Crystal  Space group  System  experimental value  Theory  Atomic volume [Å³/atom]
HfOS  P4/nmm  -  -  LDA  12.9
As2Mg2Zn  P3m1  -1.5% equibiaxial strain in (0001)  -  PBEsol  19.4
ordered Sr0.5Ca0.5LiP  P-3m1  -  -  PET-OMAD-S (machine-learned potential)  19.9
ordered BaMg1.5Cd0.5Ge2  C222  -  -  HISS  24.5
Mg5P4Sr  P-3m1  -  -  vdW-DF  22.3
ordered Ca0.5Sr0.5Au2  C2/m  -  -  r²SCAN+D3(BJ)-ATM  23.6
ZrWGe2Si2  P4mm  -  -  PET-OMAD-S (machine-learned potential)  15.5
triclinic Mg2O7V2  -  -  volume = 12.13 Å³/atom (diffraction)  r2SCAN  12.1